Na6LiBa2(01-11) in P-3m1 / r2SCAN+rVV10 / γ_surf: 0.32 J/m2
BaPdAs2 in Cmcm / r2SCAN / calculated energy band gap: 0.00 eV
AgCu3Al4Se8 in P1 / HSE06 with spin-orbit coupling where it matters, at 300 K / m*_DOS,h (HSE06): 0.79 m_0
Ni4Ga3Si(10-11) in R3 / r2SCAN / r2SCAN energy change on adsorption of H2 without dissociation: -0.42 eV
Mg2ZnO3 in Cmc2_1 / r2SCAN / net magnetic moment μ: 0.00 μB/atom
AgInMo2O8 in C2 / HSE06 / net magnetic moment μ: 0.00 μB/atom
InSn2Bi(010) in Pmmn / r2SCAN+rVV10 / WF: 4.10 eV
PbSnTe2 in P4/mmm, Ag_i / the study of a defect (r2SCAN+rVV10, against HSE06's band edges) / defect formation energy at mid-gap under the most favorable growth conditions: 1.03 eV / interstitial formation energy at mid-gap (elemental reference): 1.03 eV
Ge4S9 in Pca21 / r2SCAN+rVV10 / density: 2.87 g/cm3 / energy above the convex hull of competing phases: 12 meV/atom / cohesive energy of the solid: 3.74 eV atom⁻¹
Na3In2Sb3 in Cmcm / r2SCAN+rVV10 / surface energy weighted by Wulff facet area fractions: 0.35 J/m2 / relative area of the most exposed facet family in the Wulff construction: 31 % / ECS flatness: 1.979 / elongation ratio of the Wulff shape: 1.18 / equilibrium morphology sphericity: 0.85 / E_f of a 5 nm nanoparticle: -0.292 eV atom⁻¹
Ce3O2Se3 in I4/mmm / r2SCAN (remark: the magnetic order is undecided) / net magnetic moment μ: 0.25 μB/atom
PbTi3O7 in P21/m / derived from HSE06, and from the study of self-trapping (r2SCAN, with the carrier's self-interaction removed), with any spin-orbit correction / calculated energy gap, corrected for any spin-orbit coupling, minus the depth of the self-trapped electron state below the CBM: 2.74 eV
PbLu2O2(001) in I4/mmm / r2SCAN / γ_surf: 1.29 J/m2
Sc2ZnN in Cmcm / r2SCAN, with the LDA for the positron / bulk positron lifetime: 160 ps
Ca5Sb2Te2 in C2/m / r2SCAN+rVV10 / shear elastic modulus: 17 GPa / Young's modulus: 42 GPa
Zr8Ge7OsO32 in I-4 / r2SCAN / net magnetic moment μ: 0.00 μB/atom
MgZrIn in Amm2 / r2SCAN / density: 5.86 g/cm3 / energy above the convex hull of competing phases: 21 meV/atom / cohesive energy of the solid: 3.57 eV atom⁻¹ / density of states at the Fermi level: 0.38 per eV per atom
MgNb2O6 in P2_1/c / HSE06 / calculated smallest direct gap: 4.30 eV / density: 4.94 g/cm3 / energy above the convex hull of competing phases: 26 meV/atom [experiment: MgNb2O6 (Pbcn): optical gap = 4.2 eV (single crystal, 15 K, optical absorption edge); MgNb2O6 (magnocolumbite, Pbcn): density = 4.99 g/cm³]
Hf2CAs in P6_3/mmc / r2SCAN, for its lowest face / surface energy γ: 1.52 J/m2 / work function: 4.18 eV
Ba3In2O6(001) in I4/mmm, against: water / r2SCAN+rVV10 / VBM depth below vacuum (semi-local functional): 4.47 eV / electron affinity at the semilocal level: 3.14 eV
Zr3S in P42/n, (211) surface / r2SCAN / γ_surf: 1.53 J/m2
Ag2MgTe2(10-11) in P-3m1 / r2SCAN+rVV10 / VBM depth below vacuum: 5.01 eV
Pb3As2Te2S4 in R-3m / r2SCAN+rVV10 / ΔH_f: -0.36 eV atom⁻¹
PtSnTe in P213 / HSE06 / valence band complexity factor N_v*K* from HSE06: 8.4 / hole mass m_h along the lowest-mass direction with the HSE06 hybrid functional: 0.23 m_0 / m_h* in the heaviest direction (HSE06): 0.23 m_0 / HSE06 minimum direct VB1–VB2 splitting near the VBM: 0.46 eV / assured hole Fermi surface complexity factor (HSE06): 8.4 / assured HSE06 hole DOS effective mass: 0.97 m_0
Ti2InN MAX phase(10-10) / RPBE / DFT-RPBE adsorption energy E_ad of molecularly adsorbed N2: -0.35 eV
Mg2FeAlTi2(PO4)6 in R3 / r2SCAN+U / shear elastic modulus: 70 GPa / Young's modulus: 180 GPa
Li2HgSBr2 in Cmc2_1 / HSE06+D3 / net magnetic moment μ: 0.00 μB/atom
Y4Ir2Pb5 in P2/m / r2SCAN / volume: 25.9 Å^3/atom
Ti4O5 in I4/m / PBEsol / ΔH_f: -2.84 eV atom⁻¹
Ba2Ga in Pnma / vdW-DF3-opt2 / density: 4.35 g/cm3 / energy above the convex hull of competing phases: 56 meV/atom / density of states at the Fermi level: 1.44 per eV per atom
Ag2CdGeSe4 in I-4 / r2SCAN+rVV10, harmonic / r2SCAN frequency of the lowest optical mode at Γ (negative values denote imaginary frequencies): 3 1/cm / highest zone-centre mode frequency from r²SCAN, neglecting LO–TO splitting: 262 1/cm / lowest wavenumber of the cell-doubling phonons calculated with r2SCAN (negative if imaginary): 16 1/cm / largest-magnitude imaginary frequency in the r2SCAN phonon spectrum (shown as negative, 0 if none): 0 1/cm / maximum phonon energy ħω_max (r²SCAN): 275 1/cm / average phonon frequency ⟨ω⟩ calculated with r2SCAN: 129 1/cm
Au2HfAl in Fm-3m / r2SCAN / ΔH_f: -0.52 eV atom⁻¹